SevenNet-0 (machine-learned potential) run on TaReS₂Te₂ (space group Imm2) (remark: doubtful: it relaxed to a cell whose proportions differ from the given one's by over 8%) finished: atomic volume = 23.5 Å^3/atom
optB86b-vdW run on Pt₂Al₃ intermetallic (space group P3̄m1) finished: atomic volume = 16.1 Å^3/atom
SevenNet-l3i5 (machine-learned potential) run on sulfohalite (Na₆S₂O₈FCl) finished: atomic volume = 14.7 Å^3/atom; vs measured: volume 14.19 Å³/atom (diffraction)
PET-OMat-S (machine-learned potential) run on PdNi3Ge2Si2 (space group Pm), -1% uniaxial strain along [100] finished: atomic volume = 13.7 Å^3/atom
PBE run on strontium palladium arsenide SrPd₂As₂ (space group I4/mmm), under 8 GPa pressure finished: atomic volume = 18.9 Å^3/atom
LDA run on CdI2-type FeBr2 (space group P-3m1), +0.5% uniaxial strain along [11-20] finished: atomic volume = 22.2 Å^3/atom; vs measured: unstrained FeBr2 (P-3m1): volume 25.63 Å³/atom (293 K, diffraction)
PBE run on SiSn (space group P6₃/mmc) finished: atomic volume = 23.5 Å^3/atom
MACE-MPA-0 (machine-learned potential) run on RuCo₆Ni intermetallic (space group Pm), -1.5% uniaxial deformation along [001] finished: atomic volume = 11.3 Å^3/atom
PBEsol run on magnesium gold tin sulfide MgAu₂SnS₄ (space group I4̄) finished: atomic volume = 22.9 Å^3/atom
PBE run on HfZrO₄ (HZO) (space group Pmmn) finished: atomic volume = 11.4 Å^3/atom
PBEsol run on alpha-sodium iridate, +1.2% uniaxial deformation along [010] finished: atomic volume = 11.3 Å^3/atom
PBE run on TiCo2 (space group P63/mmc) finished: atomic volume = 12.2 Å^3/atom; vs measured: TiCo2 (Fd-3m): volume 12.55 Å³/atom (diffraction)
rev-vdW-DF2 run on hafnium niobium titanium oxide HfNbTi₂O₈ (space group Pmmm), under 8 GPa pressure finished: atomic volume = 11.0 Å^3/atom
PBEsol run on Cu2ClI (space group P3m1) finished: atomic volume = 22.5 Å^3/atom
PBE run on HfTiO₄ (hafnium titanate) (space group Pc) finished: atomic volume = 11.0 Å^3/atom
PBE run on wurtzite AlN (space group P63mc), -0.5% biaxial strain in the (0001) plane finished: atomic volume = 10.6 Å^3/atom; vs measured: unstrained AlN (P63mc): volume 10.43 Å³/atom (diffraction)